Computed values

Sm3ReO7 in Amm2 | r²SCAN (remark: without LO-TO splitting) | highest optical phonon frequency at Γ 789 1/cm
Fe2O14P4Sr in P-1, No. 2 | r2SCAN+U (remark: without LO-TO splitting) | highest optical phonon frequency at Γ 1234 1/cm
MgNb2O6 in P42/mnm | r²SCAN (remark: has imaginary modes; without LO-TO splitting) | highest optical phonon frequency at Γ 864 1/cm; vs observed: MgNb2O6 (Pbcn): highest zone-centre phonon 906.8 cm⁻¹ (powder, doped, Raman)
Al2La3O9Sc in P-3m1, No. 164 | r²SCAN (remark: has imaginary modes; without LO-TO splitting) | highest optical phonon frequency at Γ 822 1/cm